DFT results

Task: estimate the PBE+D3 result for Al4PSb3 (Pmm2) (+2% biaxial strain in the (001) plane) (remark: doubtful).
Answer: hole effective mass mh* harmonically averaged over directions 0.202 m_e

Task: estimate the EAM (force field) result for NiPd₂Co₂Fe₅ (Amm2) (uniaxially strained by -2% along [100]) (remark: doubtful: it relaxed to a cell whose proportions differ from the given one's by over 8%).
Answer: elastic strain energy 0.952 meV per atom and uniaxial stress (tension positive) -1.290 GPa

Task: estimate the vdW-DF2 result for MoTiSi₂ (Pmn2₁) (shear strain of +4.5% between the [001] and [100] directions).
Answer: computed bandgap energy 0.00 eV

Task: estimate the Stillinger-Weber (force field) result for ordered Cd₀.₂₅Zn₀.₇₅Te (P-43m).
Answer: G_Hill 21.64 GPa, Hill-averaged Young's modulus 57.21 GPa, C11 76.50 GPa, C12 42.07 GPa and C44 25.21 GPa

Q: What does LAK give for AlCuRh (P3m1) (at p = 9 GPa)?
A: The volume per atom is 13.2 Å^3/atom.

Q: What does rev-vdW-DF2 give for HgGeSb2Te5 (P3m1)?
A: The volume per atom is 30.2 Å^3/atom.

Task: estimate the r²SCAN result for AuCdP₃ (C2/m).
Answer: N(EF) 0.190 states/eV per atom

Q: What does GGA-PBE give for Co8Ge5Si3 (R3) (at 6 GPa)?
A: The density of electronic states g(E) within roughly 0.4 eV on either side of the Fermi level is 0.431 states/eV per atom.

Q: What does GGA-PBEsol give for ordered Al₀.₅InGa₀.₅AsBi (Pmm2) (at the lattice parameters of AlIn₂GaAs₂Sb₂)?
A: The average nearest-neighbor distance is 2.569 Å and the ⟨dNN⟩ (Bi site, 4-fold coordination) is 2.738 Å.

Task: estimate the SCAN result for Pb₂Ga₃S₂ (R-3m).
Answer: density of electronic states g(E) within roughly 0.2 eV on either side of the Fermi level 0.537 states/eV per atom

Q: What does GGA-PBEsol give for LaYTi2O6 (P4/mmm) (at 3 GPa)?
A: The volume per atom is 11.5 Å^3/atom.

Q: What does SCAN give for ordered In₀.₅Ga₀.₅AlO₃ (R3) (remark: doubtful: it includes the strain energy of another functional's geometry)?
A: The formation energy is -2.64 eV atom⁻¹.

Task: estimate the PBE+U result for NiTlO₂F₂ (P2₁/m).
Answer: magnetization M 0.17 μ_B/atom

Task: estimate the HSEsol result for Hg₂Cd₄SeS₅ (P3m1) ((11-20) in-plane biaxial strain of +4.5%) (remark: doubtful: the step to a band edge, which was taken from another method's bands, may not hold here).
Answer: computed bandgap energy 0.52 eV

Q: What does rVV10 give for Ge₂SbInS₅ (P3m1)?
A: The volume per atom is 22.7 Å^3/atom.

Task: estimate the GGA-PBE result for Ni4InSi (P-6m2).
Answer: computed bandgap energy 0.00 eV

Q: What does MACE-MPA-0 (machine-learned potential) give for rhombohedral germanium telluride (biaxially strained by +3% in the (0001) plane, cell otherwise fixed)?
A: The elastic strain energy is 14.45 meV per atom and the average in-plane normal stress (+ tensile, − compressive) is 2.567 GPa.

Q: What does HSE06 give for ordered Ga₀.₅In₀.₅N (P3m1)?
A: The computed smallest direct gap is 1.408 eV.
When Ga0.5In0.5N (alloy, wurtzite, P63mc) is measured, the band gap is 1.75 eV (film, 295 K, optical absorption).

Task: estimate the HSE06@PBE result for ordered LiTa₀.₅Nb₀.₅O₃ (R3) (uniaxially strained by -2% along [0001]).
Answer: computed smallest direct gap 5.556 eV

Q: What does GGA-PBEsol give for a freestanding sheet of ordered Sn₀.₅Ge₀.₅Se (both in-plane lattice constants changed by +1%)?
A: The computed smallest direct gap is 0.989 eV.

Q: What does PBE+D3 give for LuGa₃O₆ (Cm) (remark: without LO-TO splitting)?
A: The highest optical phonon frequency at Γ is 710 cm^-1.

Task: estimate the rigid-ion Morse (force field) result for ordered Ba₀.₅Sr₀.₅TiO₃ (P4/mmm) (uniaxially strained by -3% along [001]).
Answer: volume per atom 12.3 Å^3/atom

Q: What does GGA-PBEsol give for Nb₃Ta₂HfC₆ (Cm) ((100) in-plane biaxial strain of +1.5%)?
A: The computed bandgap energy is 0.00 eV.

Task: estimate the GGA-PBEsol result for rock-salt LaAs (Fm-3m) (remark: doubtful).
Answer: density of electronic states g(E) within roughly 0.2 eV on either side of the Fermi level 0.116 states/eV per atom

Task: estimate the PET-OMAD-S (machine-learned potential) result for NbSiC2 (R3m).
Answer: volume per atom 12.2 Å^3/atom

Q: What does revPBE give for ordered Ba₀.₅Sr₀.₅ZrO₃ (P4/mmm) (remark: doubtful: it includes the strain energy of another functional's geometry)?
A: The energy difference ΔE with respect to the Amm2 phase is 0.10 meV per atom.

Q: What does GGA-PBE give for Co₃Fe (Cmmm)?
A: The magnetization M is 1.83 μ_B/atom.

Q: What does GGA-PBEsol give for MnCo₆ (P-3m1)?
A: The magnetization M is 1.02 μ_B/atom.

Q: What does PET-OMat-S (machine-learned potential) give for Co₆YCeB₄ (P6/mmm) ((0001) in-plane biaxial strain of -1.5%)?
A: The volume per atom is 10.8 Å^3/atom.

Q: What does PET-OMat-S (machine-learned potential) give for ordered PtGe₀.₅Si₀.₅ (P2₁/m) ((010) in-plane biaxial strain of +0.5%)?
A: The elastic strain energy is 0.389 meV per atom and the average in-plane normal stress (+ tensile, − compressive) is 0.736 GPa.

Q: What does PET-OMat-S (machine-learned potential) give for nickel monoaluminide (R-3m) ((0001) in-plane biaxial strain of -0.8%)?
A: The elastic strain energy is 1.231 meV per atom and the average in-plane normal stress (+ tensile, − compressive) is -1.994 GPa.

Q: What does r²SCAN give for AlBP₂ (P3m1)?
A: The computed bandgap energy is 0.74 eV.